When Y$_2$Ir$_2$Cu (#71) (uniaxial strain ∥ [010]: -1.5%) is calculated with r²SCAN (remark: without LO-TO splitting), the highest Γ-point phonon frequency is 209 cm⁻¹.
We ran r²SCAN on RuPtO4 (Cmmm) (+2.4% biaxial strain in the (001) plane, other dimensions held) (remark: without LO-TO splitting) and found that its highest Γ-point phonon frequency is 661 cm⁻¹.
When Pb$_2$C (#119) is calculated with r²SCAN, the crystallographic density D$_x$ is 9.458 g/cm^3, the average nearest-neighbor distance is 2.468 Å, the lattice constant a is 3.687 Å, the c is 22.03 Å and the mean radius of the first coordination shell around the lead site is 2.640 Å.
We ran HSEsol on In2Sn (C2/m) (remark: doubtful: it relaxed to a cell whose proportions differ from the given one's by over 8%) and found that its calculated VBM–CBM gap is 0.00 eV.
When NbAu$_5$ (#65) is calculated with MACE-MPA-0 (machine-learned potential) (remark: doubtful: it relaxed to a cell whose proportions differ from the given one's by over 8%), the average volume per atom is 18.1 Å³/atom.
We ran r²SCAN on La$_2$NiSb (#38) (in the unit cell of Sc$_2$NiSb) (remark: without LO-TO splitting) and found that its highest Γ-point phonon frequency is 299 cm⁻¹.
When NaIrS$_2$ (#160) is calculated with LDA, the average volume per atom is 17.5 Å³/atom.
When Ni10SiGe (P-1) is calculated with SevenNet-l3i5 (machine-learned potential), the VRH shear modulus G is 61.77 GPa, the isotropic Young's modulus in the Voigt–Reuss–Hill (VRH) scheme is 168.5 GPa, the highest zone-center phonon frequency of the computed cell is 287.3 cm⁻¹, the alloy formation enthalpy from the C2/m parent compounds Ni$_5$Si and Ni$_5$Ge is -0.701 meV atom⁻¹, the Poisson's ratio (Voigt–Reuss–Hill average) is 0.364 and the longitudinal sound speed in the polycrystalline material is 5.772 km/s.
When B1 ZnO is calculated with AM05, the average volume per atom is 9.7 Å³/atom. Experiment gives ZnO (P63mc) a volume of 11.90 Å³/atom (293 K, diffraction).
When MgZn$_3$S$_2$SeTe (#6) is calculated with HSE06, the calculated VBM–CBM gap is 1.80 eV.
We ran GFN1-xTB (tight binding) on Al$_4$GaNAs$_4$ (#82) and found that its stiffness matrix element C44 is 42.87 GPa, its Poisson's ratio (Voigt–Reuss–Hill average) is 0.296, its calculated Vickers hardness (empirical relation) is 4.958 GPa, its longitudinal sound speed in the polycrystalline material is 5.199 km/s, its polycrystalline transverse sound velocity is 2.797 km/s and its Debye characteristic temperature from elastic data is 345.8 K.
When La$_2$PdCu (#225) is calculated with HSE06, the formation energy per atom is -0.52 eV/atom.
We ran LDA on CaSnO$_3$ (#161) and found that its average volume per atom is 12.5 Å³/atom. As measured, CaSnO3 (Pm-3m) has a volume of 10.97 Å³/atom (diffraction).
We ran r2SCAN+rVV10+SOC on CoGe (#62) (biaxially strained by -1% in the (010) plane) and found that its electronic density of states near the Fermi level (within about 0.2 eV) is 0.768 states/eV per atom, its energy difference ΔE with respect to the unstrained lattice is 1.570 meV atom⁻¹ and its average in-plane stress (tensile positive) is -1.875 GPa.
When ZrV3C4 (Pm-3m) is calculated with PBEsol, the crystallographic density D$_x$ is 6.197 g/cm^3, the average nearest-neighbor distance is 2.139 Å, the lattice constant a is 4.278 Å and the average distance from the V site to its 6 nearest neighbors is 2.139 Å.
When ScSnO$_2$ (#166) is calculated with SOGGA, the average volume per atom is 14.6 Å³/atom.
We ran PET-OMat-S (machine-learned potential) on LaZn$_2$P$_2$ (#139) (remark: without LO-TO splitting) and found that its highest Γ-point phonon frequency is 259 cm⁻¹.
We ran AM05+SOC on bcc Ta and found that its electronic density of states near the Fermi level (within about 0.2 eV) is 1.364 states/eV per atom and its mean magnitude of the group velocity on the Fermi surface is 5.911 10⁵ m/s.
We ran r²SCAN on HfZrCN (#123) and found that its stiffness matrix element C13 is 110.6 GPa, its stiffness matrix element C33 is 574.5 GPa, its stiffness matrix element C44 is 183.9 GPa, its Poisson's ratio (Voigt–Reuss–Hill average) is 0.197, its longitudinal sound speed in the polycrystalline material is 7.234 km/s and its polycrystalline transverse sound velocity is 4.444 km/s.
When Sc$_4$FeRu$_3$ (#229) is calculated with MACE-MPA-0 (machine-learned potential), the average volume per atom is 16.4 Å³/atom.
We ran PBEsol on HSE06 bands + SOC on Li$_2$Be$_2$PSb (#99) (remark: doubtful) and found that its electron mobility averaged over all directions at 300 K is 164.9 cm²/(V s), its μ$_n$ (⊥ c, T = 300 K) is 229.0 cm²/(V s), its mobility of electrons parallel to the c axis at T = 300 K is 36.75 cm²/(V s), its isotropically averaged hole mobility (T = 300 K) is 235.6 cm²/(V s), its μ$_h$ (⊥ c, 300 K) is 275.9 cm²/(V s) and its out-of-plane (c-axis) hole mobility at 300 K is 154.8 cm²/(V s).
We ran HSE06 on ScMo$_5$ (#123) and found that its calculated VBM–CBM gap is 0.00 eV.
When Mn$_3$Pb (#194) is calculated with PBEsol, the electronic density of states near the Fermi level (within about 0.2 eV) is 1.333 states/eV per atom, the electron spin polarization in an energy window around E$_F$ is 37.40 %, the VRH shear modulus G is 59.05 GPa, the isotropic Young's modulus in the Voigt–Reuss–Hill (VRH) scheme is 154.4 GPa, the stiffness matrix element C11 is 191.8 GPa and the stiffness matrix element C12 is 88.34 GPa.
We ran PBEsol on Sc$_2$ZnGa (#123) and found that its electronic density of states near the Fermi level (within about 0.2 eV) is 0.681 states/eV per atom, its mean magnitude of the group velocity on the Fermi surface is 3.420 10⁵ m/s, its VRH shear modulus G is 48.13 GPa, its isotropic Young's modulus in the Voigt–Reuss–Hill (VRH) scheme is 121.6 GPa, its stiffness matrix element C11 is 174.7 GPa and its stiffness matrix element C12 is 11.14 GPa.